compound & space group & system & functional & remark & result & observed \\
\hline
trigonal MgCd$_{2}$ZnO$_{4}$ & P3m1 & - & MACE-MPA-0 (machine-learned potential) & without LO-TO splitting & maximum zone-center phonon frequency (no LO-TO splitting) 541 1/cm & - \\
cubic Ni$_{4}$TiSiO$_{8}$ & F$\bar{4}$3m & - & mBJ & - & hole effective mass m$_{h}$* harmonically averaged over directions 1.820 mₑ; maximum spin magnetic moment on a single atom 1.762 μB & - \\
tetragonal Ba$_{3}$In$_{2}$O$_{6}$ & I4/mmm & uniaxial strain ε = +1.2% along [001] & GGA-PBEsol & - & length of lattice vector a 4.171 Å; c lattice constant 21.78 Å; D$_{calc}$ 6.464 g/cm^3; mean nearest-neighbour (NN) spacing 2.252 Å; shortest In–neighbor distance in the first coordination shell 2.084 Å; longest In bond length in the first coordination shell 2.127 Å & unstrained Ba3In2O6 (I4/mmm): a = 4.192, c = 21.689 Å (diffraction) \\
monoclinic In$_{3}$Al$_{5}$N$_{8}$ & Pm & constrained to the Ga$_{3}$Al$_{5}$N$_{8}$ lattice & r2SCAN meta-GGA & without LO-TO splitting & maximum zone-center phonon frequency (no LO-TO splitting) 925 1/cm & - \\
hexagonal MoGe & P6/mmm & constrained to the FeGe lattice & AM05 & - & calculated VBM–CBM gap 0.00 eV & - \\
orthorhombic CsPtCoF$_{6}$ & Imma & - & PBE+U & - & length of lattice vector a 7.374 Å; lattice parameter b 8.306 Å; c lattice constant 10.37 Å & - \\
tetragonal RuCoTiSi$_{6}$ & I4mm & - & GGA-PBE & - & E$_{f}$ -0.35 eV atom⁻¹ & - \\
orthorhombic K$_{2}$Au$_{2}$I$_{3}$F$_{3}$ & Fmm2 & - & SevenNet-0 (machine-learned potential) & - & min. optical phonon freq. at Γ (imag. as negative) -34.94 1/cm & - \\
cubic SnSi$_{3}$C$_{4}$ & P$\bar{4}$3m & -0.5% (111) biaxial strain & GGA-PBEsol & - & min. optical phonon freq. at Γ (imag. as negative) 217.4 1/cm; average ε$_{∞}$ 7.994; direction-averaged n(0) 2.827 & - \\
tetragonal Al$_{3}$AsSb$_{2}$ & I$\bar{4}$m2 & - & r2SCAN meta-GGA & - & hole effective mass m$_{h}$* harmonically averaged over directions 0.218 mₑ & - \\
orthorhombic Ca$_{3}$MgF$_{8}$ & Cmmm & - & GGA-PBE & - & calculated direct gap E$_{g}$,dir 6.528 eV & - \\
Rb5PH2 & P4/mmm & - & PBE+D3 & doubtful: it includes the strain energy of another functional's geometry & E$_{f}$ -0.03 eV atom⁻¹ & - \\
WMoS4 & - & sheet, +2% uniaxial strain in its plane, at right angles to a shortest lattice vector & GGA-PBEsol & - & strain energy per atom 4.559 meV per atom; in-plane uniaxial stress (+ tensile, − compressive) 2.645 N/m & - \\
TaS$_{2}$ & - & two-dimensional (2D) nanosheet & rev-vdW-DF2 & - & DOS within ~0.2 eV of E$_{F}$ 0.752 states/eV per atom; in-plane ⟨Y$_{2D}$⟩ 110.6 N/m & - \\
NbSiC2 & P63mc & - & PET-OMat-S (machine-learned potential) & - & C$_{44}$ 42.11 GPa; Poisson's ratio from the Hill-averaged bulk and shear moduli 0.315; speed of sound (longitudinal, polycrystalline) 7.713 km/s; S-wave velocity of the polycrystalline material 4.011 km/s; θ$_{D}$ from the mean sound velocity 576.4 K & - \\
Li6NBr3 & Fm-3m & at 8 GPa & GW (G₀W₀@PBE) & - & calculated direct gap E$_{g}$,dir 3.888 eV & - \\
orthorhombic Pd$_{2}$GeAl & C222 & - & SevenNet-l3i5 (machine-learned potential) & - & E$_{f}$ -0.49 eV atom⁻¹ & - \\
tetragonal HfTlAlBi$_{2}$ & P$\bar{4}$m2 & - & GGA-PBE & - & E$_{f}$ 0.12 eV atom⁻¹ & - \\
hexagonal TiSnS$_{4}$ & P$\bar{6}$m2 & constrained to the WSnS$_{4}$ lattice & r2SCAN+D3(BJ) & doubtful: the gap is so narrow that the bands may be crossed or inverted & calculated VBM–CBM gap 0.06 eV & - \\
TaGe & F-43m & - & rSCAN & - & atomic volume 24.6 Å3/atom & - \\
rhombohedral InGa$_{2}$Sb$_{3}$ & R3 & - & PET-OMAD-S (machine-learned potential) & - & atomic volume 30.5 Å3/atom & - \\
monoclinic Ta$_{2}$RuCN$_{2}$ & Cm & - & GGA-PBE & - & D$_{calc}$ 11.93 g/cm^3; mean nearest-neighbour (NN) spacing 2.061 Å; length of lattice vector a 10.69 Å; lattice parameter b 2.939 Å; c lattice constant 4.826 Å; angle between the a and c axes of the conventional cell 112.7 deg & - \\
orthorhombic Al$_{2}$SeS & Pmn2$_{1}$ & uniaxial strain ε = -1% along [001] & GGA-PBE & - & min. optical phonon freq. at Γ (imag. as negative) 62.26 1/cm; average ε$_{∞}$ 6.221 & - \\
rhombohedral CdInAlO$_{4}$ & R3m & - & GGA-PBE & - & θ$_{D}$ from the mean sound velocity 371.6 K & - \\
SnSe & - & two-dimensional (2D) nanosheet & r2SCAN meta-GGA & - & electron affinity 3.27 eV & - \\
InGaAl2O6 & R3 & R3 order with 25% unlike pairs & r2SCAN meta-GGA & - & length of lattice vector a 4.997 Å; c lattice constant 13.56 Å; D$_{calc}$ 5.682 g/cm^3; mean nearest-neighbour (NN) spacing 1.908 Å & - \\
Al4MgZnO8 & F-43m & +1% biaxial strain in the (111) plane & rigid-ion Morse (force field) & - & strain energy per atom 2.427 meV per atom; average in-plane stress (tensile positive) 4.117 GPa & - \\
tetragonal Ta$_{2}$VC$_{3}$ & I4/mmm & -0.75% (001) biaxial strain & r2SCAN meta-GGA & - & (001) out-of-plane strain 0.322 % & - \\
tetragonal Ba$_{2}$TiSnO$_{6}$ & P4mm & uniaxial strain ε = +3% along [110] & PET-MAD-S 1.6+D3(BJ) (machine-learned potential) & - & strain energy per atom 8.792 meV per atom; uniaxial normal stress (compression negative) 6.737 GPa & - \\
cubic KZnF$_{3}$ & - & uniaxial strain ε = -1.5% along [001] & HSE06@PBE & - & calculated VBM–CBM gap 6.29 eV & - \\
orthorhombic GaAlAsSb & Pmm2 & - & GGA-PBEsol & - & length of lattice vector a 4.179 Å; lattice parameter b 4.179 Å; c lattice constant 5.912 Å; D$_{calc}$ 4.718 g/cm^3; mean nearest-neighbour (NN) spacing 2.526 Å & - \\
tetragonal Ni$_{2}$Tc$_{2}$O$_{7}$ & I4$_{1}$/amd & - & r2SCAN meta-GGA & - & total magnetic moment per atom 0.00 μB per atom & - \\